Computed values

HSE06 hybrid DFT run on monoclinic ordered Hf0.5Ti0.5O2 in P2/c, monoclinic finished: calculated energy gap = 4.78 eV; vs expt.: Hf0.5Ti0.5O2 (orthorhombic, Pbcn): optical gap = 3.42 eV (film, as deposited, indirect allowed transition, XPS Hf:Ti 0.48:0.52, optical absorption)
HSE06@PBE run on 3R-MoS2 in R3m, rhombohedral finished: calculated energy gap = 1.24 eV
GW (G0W0 from PBE) run on SnGeTe2 in Cm (remark: doubtful: the step to a band edge, which was taken from another method's bands, may not hold here) finished: calculated energy gap = 0.28 eV
DFT (PBEsol) run on monoclinic Ge1 Mo2 Si5 W1 in Cm, monoclinic, under uniaxial strain of -3.6% in the [010] direction finished: calculated energy gap = 0.00 eV
DFT (PBE) run on monoclinic Ba2 La1 Nb1 O6 in C2/m, monoclinic, biaxially strained by +2% in the (100) plane finished: calculated energy gap = 3.05 eV
DFT (PBEsol) run on K2CdSe2O6 in R-3m finished: calculated energy gap = 3.67 eV; vs expt.: band gap = 4.77 eV (powder, UV-vis diffuse reflectance)
DFT (PBE) run on trigonal ordered In0.5Ga0.25Al0.25N in P3m1, trigonal finished: calculated energy gap = 0.53 eV
GW (G0W0 from PBE) run on WMoS4 in P-3m1, +1% biaxial strain in the (0001) plane finished: calculated energy gap = 1.32 eV; vs expt.: unstrained WMoS4 (alloy, P63/mmc): band gap = 1.4 eV (photoluminescence at ambient conditions)
RPBE run on monoclinic ordered In0.75Al0.25N in Cm, monoclinic, biaxially strained by -1.5% in the (001) plane finished: calculated energy gap = 0.36 eV
r2SCAN meta-GGA run on trigonal As1 P1 Pb1 Rh1 in P3m1, trigonal finished: calculated energy gap = 0.00 eV
DFT (PBE) run on double perovskite Ba2CoWO6, biaxially strained by -0.75% in the (001) plane finished: calculated energy gap = 0.00 eV; vs expt.: unstrained Ba2CoWO6 (Fm-3m): optical gap = 2.32 eV (powder, surface photovoltage at room temperature)
DFT (PBEsol) run on Pt1 S1 Se1, nanosheet finished: calculated energy gap = 1.49 eV